Compound & Space group & Case & Functional & Net magnetic moment [μB per atom] & observed \\
\hline
NbCoNiAl & F-43m & -0.5% biaxial strain in the (001) plane & revTPSS & 0.3 & - \\
Mn₂Co₃Si & P6₃/mmc & lattice fixed to that of Ti₂Co₃Si & rMS-RPBEl & 1.9 & - \\
CeLi₂In & P4/mmm & P4/mmm ordered phase, 67% dissimilar pairs & AM05+SOC & 0.3 & - \\
CoNi₃ & P6̄m2 & +0.5% (0001) biaxial strain & DFT (LDA) & 0.9 & unstrained CoNi3 (alloy, Fm-3m): saturation moment per atom = 0.9625 μB (magnetic induction) \\
PuB6 & P4/mmm & - & DFT-r2SCAN & 0.0 & - \\
BaEu₂Cu₆Al₃ & C2/m & (010) biaxial strain, ε∥ = +3.6%, ε⊥ = 0 & DFT-HSE06 & 1.3 & - \\
Fe₂Pd₃Pt₃ & Fmmm & - & HISS & 0.1 & - \\
KFeO₃ & Pm3̄m & up-up-down spin configuration & DFT-HSE06 & 0.4 & - \\